Simulation summary

When a neutral silicon vacancy defect (site 3 of 9) in rhombohedral CSi9 in No. 160 (40-site supercell) is calculated with PBE, the density of electronic states g(E) within roughly 0.4 eV on either side of the Fermi level is 0.125 states/eV per atom.

We ran PET-OMat-S (machine-learned potential) on L12 ZrIr3 in Pm-3m and found that its cell volume per atom is 15.7 Å3/atom. Experimentally, it has a volume of 15.33 Å³/atom (diffraction).

When monoclinic Al2InN6Sc3 in No. 8 is calculated with PET-MAD-S 1.6+D3(BJ) (machine-learned potential), the bulk modulus B is 189 GPa.

We ran PBEsol on LiNbO3-type lithium osmate(11-20) surface (slab thickness = 7.6 Å) and found that its avg. NN distance rNN is 1.870 Å, its slab thickness between the outermost nuclei is 7.752 Å and its shortest interatomic distance d_min is 1.749 Å.